{"compound": "PbWF6", "space_group": "P312", "method": "DFT (PBEsol)", "elastic stiffness coefficient c33 [GPa]": 53.08, "elastic stiffness coefficient c44 [GPa]": 22.07, "νH": 0.369, "speed of sound (longitudinal, polycrystalline) [km/s]": 2.372, "transverse wave speed cT in a polycrystalline solid [km/s]": 1.079, "elastic Debye temperature θD [K]": 140.3}
{"compound": "Sn3InLu2O6", "space_group": "C2/m, #12", "system": "biaxial ε∥ = -2%, (010) plane", "method": "DFT (PBEsol)", "near-Fermi-level density of states (DOS, window half-width ≈ 0.4 eV) [states/eV per atom]": 0.132, "average in-plane stress (tensile positive) [GPa]": -4.697}
{"compound": "skutterudite IrSb3", "system": "biaxial ε∥ = -2.4%, (111) plane", "method": "HSE06 hybrid DFT", "computed smallest direct gap [eV]": 0.744}
{"compound": "ZrPt5Sb", "space_group": "P4/mmm", "method": "DFT (PBEsol)", "minimum optical phonon frequency ω_min at the Γ point (imaginary modes negative) [cm-1]": 81.49, "phonon resistivity ρph perpendicular to c at T = 300 K [μΩ-cm]": 40.83, "phonon resistivity ρph parallel to c at T = 300 K [μΩ-cm]": 48.02, "λe-ph": 0.325, "electronic MFP λe (T = 300 K) [nm]": 6.705}
{"compound": "CuPd6Pt", "space_group": "Fm-3m, #225", "method": "EAM (force field)", "minimum optical phonon frequency ω_min at the Γ point (imaginary modes negative) [cm-1]": 78.44}
{"compound": "PbCs2ClI5", "space_group": "I4mm, #107", "method": "HSE06 hybrid DFT", "ω_max(Γ) of the simulation cell [cm-1]": 227.8}
{"compound": "AlSc3N4", "space_group": "Pm-3m, #221", "system": "under an applied pressure of 4 GPa", "method": "DFT (PBEsol)", "computed E_gap [eV]": 0.25}
{"compound": "AuAg2Pd9", "space_group": "P-3m1, #164", "method": "EAM (force field)", "bulk modulus B0 [GPa]": 175}
{"compound": "AlV2", "space_group": "Cmcm, #63", "method": "HSE06 hybrid DFT", "minimum optical phonon frequency ω_min at the Γ point (imaginary modes negative) [cm-1]": -127.1}
{"compound": "VMoN", "space_group": "P4/nmm", "system": "on the lattice of NbMoN", "method": "r²SCAN+SOC", "near-Fermi-level density of states (DOS, window half-width ≈ 0.2 eV) [states/eV per atom]": 0.632}
{"compound": "MgGeN2", "space_group": "P63/mmc, #194", "method": "PET-OMat-S (machine-learned potential)", "remark": "without LO-TO splitting", "highest Γ-point phonon frequency [cm-1]": 990}
{"compound": "B4PAsSb2", "space_group": "Pmm2, #25", "method": "r2SCAN meta-GGA", "conduction-band effective mass [mₑ]": 0.33}
{"compound": "C54 TiSi2", "method": "SCAN", "near-Fermi-level density of states (DOS, window half-width ≈ 0.4 eV) [states/eV per atom]": 0.347}
{"compound": "α-cristobalite AlPO4", "method": "DFT (PBEsol)", "remark": "without LO-TO splitting", "highest Γ-point phonon frequency [cm-1]": 1205}
{"compound": "Ag2Pt6B", "space_group": "Fm-3m, #225", "method": "SCAN", "remark": "doubtful: it includes the strain energy of another functional's geometry", "formation enthalpy [eV per atom]": -0.12}
{"compound": "Cu2RhMg3", "space_group": "P-3m1, #164", "method": "HSE06 hybrid DFT", "remark": "doubtful: it includes the strain energy of another functional's geometry", "formation enthalpy [eV per atom]": -0.29}
{"compound": "Hf2N", "space_group": "R-3m, #166", "method": "HSE12s", "remark": "doubtful: it includes the strain energy of another functional's geometry", "E − E(P-3m1) [meV/atom]": 118.7}
{"compound": "Cs2SbOCl5", "space_group": "I4mm, #107", "method": "TM", "remark": "doubtful", "mh* (harmonic average over directions) [mₑ]": 3.758}
{"compound": "Y3Si2N3O4", "space_group": "I-4m2", "method": "DFT (PBEsol)", "remark": "without LO-TO splitting", "highest Γ-point phonon frequency [cm-1]": 978}
{"compound": "rock-salt CdSe", "method": "HSE06 hybrid DFT", "computed E_gap [eV]": 0.35, "experiment": "CdSe (α, P63mc): band gap = 1.74 eV (298 K)"}
{"compound": "AgPd3", "space_group": "I4/mmm, #139", "method": "r2SCAN meta-GGA", "lattice constant a [Å]": 3.919, "unit-cell edge length c [Å]": 8.051, "mass density [g cm⁻³]": 11.47, "mean nearest-neighbor separation [Å]": 2.771}
{"compound": "cubic ReO3", "space_group": "Pm-3m", "system": "+0.5% uniaxial strain along [111]", "method": "PBEsol+SOC", "computed E_gap [eV]": 0.00, "experiment": "unstrained ReO3 (Pm-3m): band gap = 0 eV (a metal, no gap)"}
{"compound": "SnNi", "space_group": "P63/mmc, #194", "method": "optB88-vdW", "remark": "without LO-TO splitting", "highest Γ-point phonon frequency [cm-1]": 267}
{"compound": "Zn5Mg2S7", "space_group": "R3m, #160", "system": "at the lattice parameters of Mg2Cd5S7", "method": "r2SCAN meta-GGA", "remark": "without LO-TO splitting", "highest Γ-point phonon frequency [cm-1]": 339}
{"compound": "Zn3Se2Te", "space_group": "Imm2, #44", "method": "OFR2", "average volume per atom [A^3/atom]": 24.1}
{"compound": "Na2Ag2Al", "space_group": "Immm", "method": "r2SCAN meta-GGA", "minimum optical phonon frequency ω_min at the Γ point (imaginary modes negative) [cm-1]": 64.50}
{"compound": "PdO2", "space_group": "P63mc, #186", "system": "biaxial ε∥ = +1.5%, (0001) plane", "method": "r²SCAN+D3(BJ)", "minimum optical phonon frequency ω_min at the Γ point (imaginary modes negative) [cm-1]": 43.57, "average κL at 300 K [W/(m·K)]": 179.2, "κ_lat ⊥ c at 300 K [W/(m·K)]": 266.5, "Tr(κL)/3 at 300 K with zero isotopic mass variance [W/(m·K)]": 216.8}
{"compound": "gamma'-MoC", "space_group": "P63/mmc", "system": "at 4 GPa", "method": "r2SCAN meta-GGA", "volume strain εV [%]": -1.093}
{"compound": "CdMgO2", "space_group": "R3m, #160", "method": "SevenNet-0 (machine-learned potential)", "formation enthalpy [eV per atom]": -1.80}
{"compound": "Ti4GeC2S", "space_group": "P-6m2, #187", "method": "rev-vdW-DF2", "formation enthalpy [eV per atom]": -1.16}
{"compound": "MgCN2", "space_group": "C2/m, #12", "method": "HSEsol", "computed E_gap [eV]": 4.97}
{"compound": "YCuGe", "space_group": "P63mc, #186", "system": "at the lattice parameters of CuYSn", "method": "r2SCAN meta-GGA", "minimum optical phonon frequency ω_min at the Γ point (imaginary modes negative) [cm-1]": 76.48}